First-principles data

In experiments on LiI (Fm-3m), the highest zone-centre phonon is 144 cm⁻¹ (film, far-infrared transmission). Within MS2, cubic LiI (remark: without LO-TO splitting) is found to have a highest zone-center phonon of 130 cm-1.
Within r2SCAN+SOC, intermetallic MnCo5 (Cmmm, no. 65) is found to have an orbital moments (spins along a, Mn) of 0.018 μB and an orbital moments (spins along c, Mn) of 0.016 μB.
Within r2SCAN, NiPt6Ga (P4/mmm) is found to have a field gradient's asymmetry (Ga) of 0.76.
the potassium iridium chloride K3IrCl7 (Cm, no. 8) was studied in r2SCAN+rVV10, where its sizes of spin moments (with spin-orbit coupling, Ir) equals 0.06 μB.
Within r2SCAN+SOC, Sc3Zr2Fe2 (C2/m) is found to have a magnetic anisotropy constant of 0.15 MJ/m³ and a magnetic anisotropy energy of 0.067 meV per magnetic atom.
intermetallic LaMgIr4 (F-43m, no. 216) was studied in r2SCAN, where its field gradient Vzz (Ir) equals -22.0 ×10²¹ V/m², its field gradient's asymmetry (Ir) equals 0.00, its quadrupole coupling size (Ir) equals 435 MHz and its highest NQR line (Ir) equals 218 MHz.
RbNbOI4 (C2) was studied in r2SCAN+rVV10 shifted to the HSE06 gap, where its direct absorption at 589 nm equals 18 per μm.
the cobalt nickel copper silicide CoNiCuSi (F-43m, no. 216) was studied in r2SCAN+SOC, where its magnetic anisotropy constant equals 0.085 MJ/m³ and its magnetic anisotropy energy equals 0.023 meV per magnetic atom.
Tc2Ca6N6H (R-3, no. 148) was studied in HSE06, where its theoretical band gap equals 0.25 eV.
Within r2SCAN+SOC, intermetallic FeNiRh2 (I4/mmm, no. 139) is found to have an orbital moments (spins along [110], Fe) of 0.056 μB and an orbital moments (spins along c, Fe) of 0.044 μB.
intermetallic Ca2IrGa2 (C2/m, no. 12) was studied in r2SCAN, where its field gradient Vzz (Ir) equals 10.5 ×10²¹ V/m², its field gradient's asymmetry (Ir) equals 0.49, its quadrupole coupling size (Ir) equals 207 MHz and its highest NQR line (Ir) equals 108 MHz.
intermetallic PdAu2Zn (P4/mmm, no. 123) was studied in r2SCAN, where its quadrupole coupling size (Au) equals 180 MHz and its highest NQR line (Au) equals 94.1 MHz.